Q: What does HSE06 give for Hf3RuCd2 in P4/mmm?
A: The density of states within about 0.2 eV of the Fermi energy is 0.421 states/eV per atom.

Task: estimate the r²SCAN result for ZnSc2O in R3m.
Answer: density of states within about 0.2 eV of the Fermi energy 0.736 states/eV per atom and Fermi-surface average of v<sub>F</sub> 2.548 10⁵ m/s

Task: estimate the optB86b-vdW result for rock salt hafnium(III) nitride.
Answer: density of states within about 0.2 eV of the Fermi energy 0.305 states/eV per atom, Fermi-surface average of v<sub>F</sub> 10.84 10⁵ m/s, polarization-averaged intraband plasma energy 9.223 eV and orientation-averaged ρλ product 6.522 10⁻¹⁶ Ω m²
Measurements on HfN (Fm-3m) find a plasma energy of 8.01 eV (film, 295 K, Drude-Lorentz fit to published optical spectra).

Task: estimate the r2SCAN+SOC result for ZrSnSeTe<sub>3</sub> in P3m1, no. 156.
Answer: density of states within about 0.2 eV of the Fermi energy 0.510 states/eV per atom

Task: estimate the vdW-DF3-opt2 result for HfTiSe2Te2 in P3m1.
Answer: density of states within about 0.2 eV of the Fermi energy 0.332 states/eV per atom

Q: What does r2SCAN+rVV10 give for TiMoS<sub>3</sub>Se in P3m1, no. 156 (under uniaxial strain of +1.5% in the [11-20] direction)?
A: The density of states within about 0.2 eV of the Fermi energy is 0.358 states/eV per atom.

Q: What does r2SCAN+rVV10 give for Mg<sub>3</sub>PtAl<sub>3</sub>Ge<sub>2</sub> in P-62m, no. 189?
A: The density of states within about 0.2 eV of the Fermi energy is 0.187 states/eV per atom.

Task: estimate the r²SCAN result for Ga<sub>3</sub>AlN<sub>3</sub>As in Pm, no. 6.
Answer: density of states within about 0.2 eV of the Fermi energy 0.038 states/eV per atom

Task: estimate the PBEsol result for PdPtSe<sub>2</sub> in Pmmm, no. 47 (lattice parameters set to PdPtS<sub>2</sub> values).
Answer: density of states within about 0.2 eV of the Fermi energy 0.066 states/eV per atom

Task: estimate the vdW-DF result for Ge<sub>3</sub>Si<sub>6</sub>C in R3m, no. 160.
Answer: density of states within about 0.2 eV of the Fermi energy 0.047 states/eV per atom

Q: What does PBEsol give for YSc<sub>3</sub>C<sub>2</sub>S<sub>2</sub> in P3m1, no. 156?
A: The density of states within about 0.2 eV of the Fermi energy is 0.075 states/eV per atom, the Voigt–Reuss–Hill shear modulus is 89.64 GPa, the E<sub>VRH</sub> is 217.9 GPa, the C<sub>11</sub> is 239.9 GPa, the C<sub>12</sub> is 72.17 GPa and the C<sub>13</sub> is 64.37 GPa.

Q: What does r2SCAN+SOC give for AlAgCu4 in F-43m?
A: The density of states within about 0.2 eV of the Fermi energy is 0.415 states/eV per atom.